Mo$_{2}$SSe$_{3}$ [P$\bar{6}$m2], -0.5% equibiaxial strain in (0001) by PBEsol -> calculated E$_{gap}$ 0.44 eV
Ba2ZrSnO6 [P4/mmm], on the lattice of Pb2ZrSnO6 by AM05 -> calculated E$_{gap}$ 2.48 eV [measured: unstrained BaZr0.5Sn0.5O3 (alloy, Pm-3m): band gap = 4.2 eV (UV-vis diffuse reflectance at room temperature)]
alpha-cristobalite GeO$_{2}$, -2.4% equibiaxial strain in (001) by PET-MAD-S 1.6 (machine-learned potential) -> total energy per atom referenced to zero strain 2.341 meV per atom, average in-plane normal stress (+ tensile, − compressive) -1.105 GPa
HgCd$_{2}$SeTe$_{2}$ [Imm2] by PBE (remark: doubtful: the gap is so narrow that the bands may be crossed or inverted) -> calculated E$_{gap}$ 0.13 eV
Ge$_{4}$SnSeTe$_{4}$ [P4mm] by rev-vdW-DF2 -> cell volume per atom 28.6 Å3/atom
K$_{3}$TaO$_{8}$ [I$\bar{4}$2m], (001) in-plane biaxial strain of +1.5%, no out-of-plane cell relaxation by LDA -> directionally averaged hole effective mass (harmonic mean) 3.735 m_0
MoB$_{2}$ [P6$_{3}$/mmc] by PBEsol (remark: without LO-TO splitting) -> maximum zone-center phonon frequency (no LO-TO splitting) 925 1/cm
Ga$_{2}$TiO$_{5}$ [C2/c], uniaxial strain ∥ [010]: -0.8% by PET-MAD-S 1.6 (machine-learned potential) -> total energy per atom referenced to zero strain 0.566 meV per atom, uniaxial normal stress (compression negative) -2.151 GPa
Mg$_{2}$GeO$_{4}$ [P$\bar{3}$m1], uniaxial strain ∥ [11$\bar{2}$0]: +0.8% by r²SCAN -> average electron effective mass 0.40 m_0
ScLuO3 [P3m1], +2.4% biaxial strain in the (0001) plane by PBE -> average in-plane normal stress (+ tensile, − compressive) 6.522 GPa
TaCu [C2/m], -1% equibiaxial strain in (010) by optB88-vdW -> cell volume per atom 15.2 Å3/atom
YNi2CAs [Cmcm] by PBE -> a-axis lattice constant 3.678 Å, b-axis length 11.13 Å, unit-cell parameter c 6.850 Å